Simulation summary

HSE06 gives orthorhombic CdTiO$_3$ (cadmium titanium oxide) (Cmc2$_1$, orthorhombic) a calculated band gap of 3.7 eV. As measured, CdTiO3 (phase not stated) has a band gap of 2.8 eV. HSE06 gives tetragonal NaInSnO$_4$ (sodium indium tin oxide) (I$\bar{4}$, tetragonal) (at the lattice parameters of NaInGeO$_4$) a calculated band gap of 3.5 eV. HSE06 gives orthorhombic ordered Ga$_{0.75}$Al$_{0.25}$P$_{0.5}$As$_{0.5}$ (Cmm2, orthorhombic) a calculated band gap of 1.9 eV. HISS gives orthorhombic Ba-Hg-Ga compound Ba$_2$Hg$_3$Ga (Pmm2, orthorhombic) a calculated band gap of 0.0 eV. DD-r2SCANH predicts that CdMgZnSSe2 (Cc) (+0.75% uniaxial strain along [010]) has a calculated band gap of 3.3 eV. r2SCAN+rVV10 predicts that rhombohedral B$_2$AsSb (R3m, rhombohedral) has a calculated band gap of 0.8 eV. HSE06+D3(BJ) gives LaI3 (Cmcm) a calculated band gap of 2.4 eV. In the lab, it shows a band gap of 3.3 eV. PBEsol predicts that La2PtGe3 (Pmm2) has a calculated band gap of 0.0 eV.